Calculations on indium thallium fluoride (InTlF6) [P-3] with r2SCAN meta-GGA (remark: doubtful: it relaxed to a cell whose proportions differ from the given one's by over 8%) yield a volume of 15.0 Å^3/atom. With r2SCAN meta-GGA, we obtain for barium iron fluoride (Ba2FeF6) [I4/mmm] (no spin) (remark: doubtful) a unit-cell edge length c of 16.23 Å. With vdW-DF-cx, we obtain for BaTa2Sb2O11 [Cm] (remark: doubtful: it includes the strain energy of another functional's geometry) a ΔE_f of -2.16 eV/atom. With r2SCAN meta-GGA, we obtain for hafnium niobium cobalt silicide (HfNbCoSi2) [I-4m2] (remark: without LO-TO splitting) a highest-frequency Γ mode without LO–TO splitting of 528 cm⁻¹. With HSE06 hybrid DFT, we obtain for InB3N4 [Cm] a m_e* of 0.41 m_e. Calculations on zirconium chromium antimonide (ZrCrSb) [Pnma] (+0.8% uniaxial strain along [010]) with DFT (PBEsol) yield a maximum local spin moment of 2.509 μB, an energy relative to the unstrained structure of 0.411 meV/atom and a uniaxial tensile stress (negative in compression) of 0.859 GPa. With r²SCAN+D3(BJ), we obtain for W4Te3Se5 [Cm] a density ρ of 9.310 g/cm^3, a mean NN distance of 2.577 Å, a lattice constant a of 27.78 Å, a unit-cell parameter b of 3.385 Å, a unit-cell edge length c of 5.845 Å and a β (conventional cell) of 101.0 °. Calculations on the Mn-Ni-Ga compound MnNi6Ga [P4/mmm] with rMS-RPBEl yield a mean density of states in a window of roughly ±0.2 eV centred on E_F of 0.588 states/eV per atom, a spin polarization near the Fermi level of -20.32 % and a maximum local spin moment of 3.411 μB. Calculations on strontium digallide [P6/mmm] (+1.5% uniaxial strain along [1-100]) with DFT (PBEsol) yield a volume of 25.2 Å^3/atom. With DFT (PBEsol), we obtain for Ca4Ir4Si3Ge [R3] a ΔE_f of -0.64 eV/atom. With MACE-MPA-0 (machine-learned potential), we obtain for the Co-Cu-In compound Co2CuIn [P4/mmm] (remark: doubtful: it relaxed to a cell whose proportions differ from the given one's by over 8%) a volume of 13.5 Å^3/atom. Calculations on the Mn-Pt compound Mn3Pt [Pm-3n] with r2SCAN meta-GGA (remark: not the ground state) yield a mean density of states in a window of roughly ±0.2 eV centred on E_F of 1.444 states/eV per atom, a spin polarization near the Fermi level of 68.69 % and a maximum local spin moment of 2.384 μB. In experiments on Mn3Pt (Pm-3m), the ordered moment is 3 μB (for Mn, 77 K, neutron powder diffraction).